First-principles data

orthorhombic GeMoSi<sub>3</sub>W(010) in Amm2, thickness t = 4.6 Å by PW91 → electronic density of states near the Fermi level (within about 0.2 eV) 0.717 states/eV per atom
monoclinic GeNiPtSi(010) in P2<sub>1</sub>/m, thickness t = 7.1 Å by PW91 → electronic density of states near the Fermi level (within about 0.2 eV) 0.440 states/eV per atom
orthorhombic LaMnSi<sub>2</sub>(001) in Cmcm, thickness t = 4.0 Å by RPBE → electronic density of states near the Fermi level (within about 0.2 eV) 0.576 states/eV per atom, spin polarization around the Fermi energy -16.74 %, largest on-site spin moment 3.443 μB
tetragonal HfSiV(100) in P4/nmm, thickness t = 3.6 Å by PBEsol → electronic density of states near the Fermi level (within about 0.2 eV) 1.217 states/eV per atom
1T-S<sub>2</sub>Ta in P-3m1 by LDA → electronic density of states near the Fermi level (within about 0.2 eV) 0.471 states/eV per atom, avg. Fermi velocity v<sub>F</sub> 5.547 10⁵ m/s
TaSnSe4 in P2/m, sheet, 2 layers by rev-vdW-DF2 → electronic density of states near the Fermi level (within about 0.2 eV) 0.404 states/eV per atom
monoclinic Co<sub>2</sub>FeSe<sub>4</sub>(001) in C2/m, thickness t = 10.7 Å by PBE → electronic density of states near the Fermi level (within about 0.2 eV) 0.893 states/eV per atom, spin polarization around the Fermi energy -19.15 %, largest on-site spin moment 1.534 μB
corundum-type O<sub>3</sub>Ti<sub>2</sub>(0001), thickness t = 9.3 Å by PBE+U → electronic density of states near the Fermi level (within about 0.2 eV) 0.956 states/eV per atom
B2 CoFe in Pm-3m, (110) surface, 4.0 Å film by PBEsol → electronic density of states near the Fermi level (within about 0.2 eV) 0.804 states/eV per atom, spin polarization around the Fermi energy -54.63 %, largest on-site spin moment 2.795 μB
D023 ZrAl3 in I4/mmm, (100) surface, 6.0 Å film by PBEsol → electronic density of states near the Fermi level (within about 0.2 eV) 0.686 states/eV per atom
delta-NW(11-20), thickness t = 8.6 Å by PBE → electronic density of states near the Fermi level (within about 0.2 eV) 0.546 states/eV per atom
B1 CSn(001), thickness t = 7.1 Å by PBEsol (remark: doubtful) → electronic density of states near the Fermi level (within about 0.2 eV) 0.471 states/eV per atom
trigonal Al<sub>3</sub>CuTi(11-20) in P3m1, thickness t = 4.2 Å by PBEsol → electronic density of states near the Fermi level (within about 0.2 eV) 0.776 states/eV per atom
orthorhombic Ge<sub>2</sub>HfSi<sub>2</sub>Ti in F222 by r2SCAN+SOC → electronic density of states near the Fermi level (within about 0.2 eV) 0.333 states/eV per atom
FeB-type SiZr(100), thickness t = 13.9 Å by PBEsol → electronic density of states near the Fermi level (within about 0.2 eV) 0.522 states/eV per atom
W in Im-3m, (111) surface, 5.5 Å film by PBEsol → electronic density of states near the Fermi level (within about 0.2 eV) 0.822 states/eV per atom
orthorhombic CN<sub>2</sub>Nb<sub>3</sub>(010) in Immm, thickness t = 8.8 Å by PBE → electronic density of states near the Fermi level (within about 0.2 eV) 0.498 states/eV per atom
hexagonal PtRu(11-20) in P-6m2, thickness t = 5.5 Å by r²SCAN → electronic density of states near the Fermi level (within about 0.2 eV) 1.593 states/eV per atom
Zr3Ru3VSi2 in P-62m, (10-10) surface, 22.9 Å film by PBE → electronic density of states near the Fermi level (within about 0.2 eV) 0.762 states/eV per atom
Fe5Co in Cmmm, (010) surface, 8.0 Å film by r²SCAN → electronic density of states near the Fermi level (within about 0.2 eV) 0.733 states/eV per atom, spin polarization around the Fermi energy -67.12 %, largest on-site spin moment 3.003 μB
Ga<sub>3</sub>Sn, (010) slab, thickness: approx. 8 Å, indexing: ordered cell, substitution: Pb for outermost Sn by PBE → electronic density of states near the Fermi level (within about 0.2 eV) 0.253 states/eV per atom
MnFe2Co in P4mm, (110) surface, 5.9 Å film by PBEsol → electronic density of states near the Fermi level (within about 0.2 eV) 1.334 states/eV per atom, spin polarization around the Fermi energy 9.18 %, largest on-site spin moment 2.926 μB
FeCl2 in P42/mnm by PW91 (remark: not the ground state) → electronic density of states near the Fermi level (within about 0.2 eV) 1.211 states/eV per atom, spin polarization around the Fermi energy -100 %, largest on-site spin moment 3.521 μB [experiment: FeCl2 (R-3m): ordered moment = 4.5 μB (for Fe, neutron diffraction)]
Zr, (0001) slab, ~8 Å thick, outermost Zr replaced by Nb by revPBE → electronic density of states near the Fermi level (within about 0.2 eV) 1.539 states/eV per atom
AlBMo MAB phase by r2SCAN+rVV10 → electronic density of states near the Fermi level (within about 0.2 eV) 0.208 states/eV per atom
monoclinic Se<sub>6</sub>SnTiZr in Cm by PBE+D3(BJ) → electronic density of states near the Fermi level (within about 0.2 eV) 0.218 states/eV per atom
TiPtSi2, (010) film, about 11 Å thick (on the ordered crystal's own axes) by PBE → electronic density of states near the Fermi level (within about 0.2 eV) 0.752 states/eV per atom
tetragonal Al<sub>2</sub>CoPt in P4/mmm by PBE → electronic density of states near the Fermi level (within about 0.2 eV) 0.332 states/eV per atom, avg. Fermi velocity v<sub>F</sub> 6.674 10⁵ m/s, spin polarization around the Fermi energy 22.69 %, polycrystalline shear modulus in the Voigt-Reuss-Hill approximation 66.73 GPa, aggregate Young's modulus Y (VRH) 178.0 GPa, c<sub>11</sub> 213.9 GPa
Se in Pbam, (110) surface, 10.9 Å film by LDA (remark: doubtful) → electronic density of states near the Fermi level (within about 0.2 eV) 0.425 states/eV per atom
orthorhombic Co<sub>3</sub>Pd in Pmmm by PBEsol → electronic density of states near the Fermi level (within about 0.2 eV) 1.017 states/eV per atom, spin polarization around the Fermi energy -72.07 %, largest on-site spin moment 1.807 μB
cubic InLi<sub>2</sub>Lu(110) in Fm-3m, thickness t = 9.6 Å by rev-vdW-DF2 → electronic density of states near the Fermi level (within about 0.2 eV) 0.662 states/eV per atom
hexagonal NbReSi(10-10) in P-62m, thickness t = 17.9 Å by AM05 → electronic density of states near the Fermi level (within about 0.2 eV) 0.558 states/eV per atom